First-principles data

formula  space group  case  lab value  method  remark  result
Pb2GaVO6  Pmm2  -  -  GGA-PBEsol  -  volume 13.1 Å³ per atom
omega-phase titanium  -  -  shear modulus 60 GPa (polycrystal, resonant ultrasound), Young's modulus 152 GPa (polycrystal, resonant ultrasound); Ti (P63/mmc): Poisson's ratio 0.321 (293 K), longitudinal speed of sound 5.99 km/s (298 K); Ti (hcp, P63/mmc): transverse speed of sound 3092 m/s, or 3.092 km/s (polycrystal)  PET-OMat-S (machine-learned potential)  -  shear modulus (Hill average) 62.95 GPa; Young's modulus (Hill average) 157.6 GPa; energy relative to the hcp structure -5.52 meV/atom; Poisson's ratio (Hill average) 0.252; longitudinal speed of sound in a polycrystal 6.400 km/s; transverse speed of sound in a polycrystal 3.685 km/s
GaAlPBi  P1, triclinic  -  -  HSE  doubtful: it includes the strain energy of another functional's geometry  energy relative to the Pmm2 order 6.129 meV/atom
HfZrC$_{2}$  P4/mmm, tetragonal  uniaxial ε_[100] = -4.5%, ε$_{⊥}$ = 0  -  GGA-PBE  -  density of states within about 0.2 eV of the Fermi level 0.134 states/eV per atom; energy relative to the unstrained cell 40.45 meV/atom; uniaxial stress, positive in tension -23.40 GPa
BaInP  I4$_{1}$md, tetragonal  at a pressure of 3 GPa  -  GGA-PBEsol  -  change in volume -6.378 %
HfMoO$_{5}$  I4mm, tetragonal  -  -  LAK  doubtful  hole mass (harmonic mean over directions) 1.562 m_e
Li$_{2}$HOI  Pnma, orthorhombic  -  a = 10.339, b = 5.567, c = 6.643 Å (diffraction, on the paper's own axes)  GGA-PBEsol  -  lattice constant a 10.38 Å; lattice constant b 5.554 Å; lattice constant c 6.476 Å; density 2.809 g/cm³; mean distance to the nearest neighbour 1.679 Å
Sn$_{2}$SSe  Amm2, orthorhombic  -  -  LDA  doubtful: it includes the strain energy of another functional's geometry  energy of formation -0.47 eV per atom
Pt$_{3}$Fe  Cmmm, orthorhombic  -  Pt3Fe (Pm-3m): volume 14.42 Å³/atom (diffraction)  GGA-PBEsol  -  volume 14.3 Å³ per atom
Mg$_{2}$CdZnO$_{4}$  R3m, rhombohedral  -  -  HSE03  -  calculated smallest direct gap 2.691 eV
Li$_{2}$SrSnS$_{4}$  I$\bar{4}$2m, tetragonal  at a pressure of 3 GPa  Li2SrSnS4 (tetragonal, I-42m) at ambient pressure: band gap 3.1 eV  GGA-PBE  -  calculated smallest direct gap 2.536 eV
cubic lead titanate  Pm$\bar{3}$m, cubic  initialized in Pm-3m symmetry  -  LDA  -  calculated band gap 1.55 eV